Calculated properties

crystal  space group  system  functional  remark  result  measured
Ga2Al3N5  Imm2  Cd substituting for Al (site 2 of 2), 1 in 15  DFT-r2SCAN  -  net spin magnetization integrated over the cell 1 Bohr magnetons; largest atomic spin magnetic moment 0.149 Bohr magnetons  -
K$_{5}$SrNa$_{2}$Ag$_{4}$As$_{4}$  P1  dopants close together  DFT-PBEsol  doubtful  net spin magnetization integrated over the cell 0.040 Bohr magnetons  -
tetragonal Fe$_{2}$B  I4/mcm  -  HSEsol  -  net spin magnetization integrated over the cell 40.73 Bohr magnetons; largest atomic spin magnetic moment 2.800 Bohr magnetons  ordered moment = 1.9 μB (tetragonal CuAl2-type, for Fe)
Y$_{4}$Sc$_{3}$InN$_{8}$  R3m  neutral yttrium vacancy defect (site 4 of 4), 48-site supercell  DFT-PBEsol  doubtful  net spin magnetization integrated over the cell 0.979 Bohr magnetons  -
MgCu$_{2}$SiS$_{4}$  Pmn2$_{1}$  palladium-for-copper substitution, sublattice concentration 1/8  r2SCAN+rVV10  -  net spin magnetization integrated over the cell 1 Bohr magnetons; largest atomic spin magnetic moment 0.420 Bohr magnetons  -
hexagonal YInO$_{3}$  P6$_{3}$cm  lead-for-indium substitution, sublattice concentration 1/6  DFT-PBEsol  doubtful: the moment doesn't fit the electron count, so bands are partly filled on this k-mesh  net spin magnetization integrated over the cell 0.875 Bohr magnetons; largest atomic spin magnetic moment 0.164 Bohr magnetons  -
ferroelectric RbH$_{2}$PO$_{4}$  -  neutral hydrogen vacancy defect, 32-site supercell  MVS  -  net spin magnetization integrated over the cell 1.001 Bohr magnetons; largest atomic spin magnetic moment 0.472 Bohr magnetons  -
Ti$_{4}$Rh$_{3}$Co  P4/mmm  zirconium-for-titanium substitution (13-fold site), sublattice concentration 1/16  DFT-PBEsol  doubtful  net spin magnetization integrated over the cell 2.923 Bohr magnetons  -